Calculated properties

formula & space group & functional & valence of the f ion in the Hubbard-I limit & energy to transfer an electron from the valence band to the f shell (Hubbard-I) [eV] \\
\hline
Hg$_4$Lu$_3$Dy & Im$\bar{3}$m & the Hubbard-I limit (on PBEsol, with multiplets scaled to measurement) & 3 & 1.5 \\